When a tetragonal Pd7ScSi2(114) slab (I4/mmm) is calculated with r²SCAN, the surface energy is 1.6 J/m2.
We ran r²SCAN on the (10-1) surface of pseudowollastonite-type SrGeO3 (C2/c) and found that its surface energy is 0.7 J/m2.
We ran r2SCAN+U+rVV10 on a monoclinic TaTi4O8(20-1) slab (C2/m) (remark: may be polar) and found that its surface energy is 0.9 J/m2.
We ran r²SCAN on Pt2SnSb2Te (P21) and found that its net moment is 0.0 μB/atom.
We ran r2SCAN+rVV10 on orthorhombic NdTe3 (neodymium tritelluride) (Cmcm) and found that its density is 6.98 g/cm³, its energy above competing phases is -19 meV/atom and its states at Fermi level is 0.20 per eV per atom.
We ran r²SCAN on a tetragonal Ta3Ge(110) slab (P42/n) (remark: on (110), with the saddle 0.58 eV below the gas) and found that its barrier to splitting gaseous H2O in r2SCAN is 0.00 eV.
When ZnTe (P4/nmm) is calculated with r2SCAN+D4, the shear modulus is 13 GPa and the Young's modulus is 33 GPa. Measurements on ZnTe (F-43m) find a shear modulus of 23.5 GPa and a Young's modulus of 60 GPa (polycrystal, 298 K).
We ran HSE06 on tetragonal ordered Cd0.5Zn0.5S (P-4m2) and found that its computed least direct gap is 2.58 eV.
When CsB3O5 (P212121) is calculated with r²SCAN, the volume is 14 Å³/atom. In experiments on it, the volume is 13.35 Å³/atom (diffraction).
When tetragonal Mn4TbSi2 (P42/mnm) is calculated with r²SCAN (remark: 4f moments left out), the largest atomic moment is 3.44 μB, the magnetisation is 0.00 T, the size of the spin polarisation at Fermi level is 0.00 % and the lead of parallel spins over the best other order is -218 meV per magnetic atom.
When orthorhombic ordered Sr0.5Ca0.5Ag (Pmma) is calculated with r²SCAN, the bulk modulus is 33 GPa.
When Gd3AlO6 (Cmc21) is calculated with HSE06, the computed band gap is 5.8 eV.
When orthorhombic Fe4MnSi3 (Amm2) is calculated with r²SCAN, the density is 6.49 g/cm³, the energy above competing phases is 15 meV/atom, the cohesive energy is 4.76 eV/atom and the states at Fermi level is 0.60 per eV per atom.
We ran r2SCAN+rVV10 on Y2Zr3Ge4 (P21/c) and found that its volume is 21 Å³/atom.
When a tetragonal TiGeO4(100) slab (P-421m) is calculated with r²SCAN, the surface energy is 1.0 J/m2.
We ran r²SCAN on trigonal TiAgLiF6 (P-31c) and found that its shear modulus is 15 GPa and its Young's modulus is 40 GPa.
When monoclinic MnGe2Se4 (P21/m) is calculated with r2SCAN+rVV10, the net moment is 0.0 μB/atom.
When a monoclinic VHfO4(11-1) slab (P2/c) is calculated with r²SCAN, the surface energy is 1.1 J/m2.
When orthorhombic ordered NbW0.5Mo0.5 (Immm) is calculated with r²SCAN, the net moment is 0.0 μB/atom.
When a neutral O vacancy in C-type yttrium oxide (at the O-rich extreme) is calculated with r²SCAN, the defect formation energy is 7.0 eV.
We ran r2SCAN+rVV10 on Na2MgBr4 (Cmmm) and found that its net moment is 0.0 μB/atom.
We ran r2SCAN+rVV10 on MnHf3S8 (R-3m) and found that its barrier to sliding is 1.92 meV/Å² and its barrier to sliding, at the harder gap if there are two is 1.92 meV/Å².
When Mg2HgZnS4 (I-42m) is calculated with r²SCAN, the density-of-states mass of the electrons is 0.23 mₑ, the density-of-states mass of the holes is 2.26 mₑ, the electrons' least distance to the next band, among the states near their edge is 1.81 eV, the electron mass in the lightest direction is 0.22 mₑ, the electron mass in the heaviest direction is 0.28 mₑ and the distance from the electrons' edge to the other spin's is 0.00 eV.
We ran HSE06 on tetragonal LiBS2 (lithium metathioborate) (I-42d) and found that its computed least direct gap is 3.33 eV.
We ran r2SCAN+rVV10, with faces that a learned potential relaxed and DFT didn't on tetragonal GaZnAgTe3 (I-42d) and found that its formation energy of a 5 nm particle, from slabs that a learned potential relaxed and DFT didn't is -0.263 eV per atom.
We ran r²SCAN on orthorhombic HfScNaO4 (Pmc21) and found that its net moment is 0.0 μB/atom.
We ran a hydrogen-like model (on r2SCAN+rVV10's band mass) on antisite Ag on the Sn sublattice in monoclinic SnZnAg2Te3S (Cm) (remark: a hydrogen-like estimate) and found that its defect's acceptor level by HSE06, above the valence-band top is 0.05 eV and its defect's deepest level by HSE06, from the nearer band edge is 0.05 eV.
When cubic Ag3Tm3Sb4 (I-43d) is calculated with r²SCAN (remark: 4f moments left out), the net moment is 0.0 μB/atom.
We ran PBE0 on cubic Mg2GeO4 (magnesium orthogermanate) (Fd-3m) and found that its computed least direct gap is 5.99 eV, its computed band gap with spin-orbit coupling is 5.98 eV, its density is 4.39 g/cm³ and its energy above competing phases is -15 meV/atom. Experimentally, it has a density of 4.389 g/cm³ (spinel, single crystal, 298 K). Experimentally, Mg2GeO4 (spinel, Fd-3m) has an optical gap of 5.1 eV (film, spectroscopic ellipsometry).
We ran an optimally tuned hybrid (PBE-based, with a spin-orbit correction) on monoclinic Ba2ZnP2O8 (P21/c) and found that its computed excess of the least direct gap over the band gap, by the optimally tuned hybrid is 0.00 eV.
When cubic Ir4Na3Ge4 (I-43m) is calculated with r²SCAN, the energy of formation is -0.4 eV/atom.
When monoclinic RuMgO4 (P2/c) is calculated with r²SCAN, the energy of formation is -1.6 eV/atom.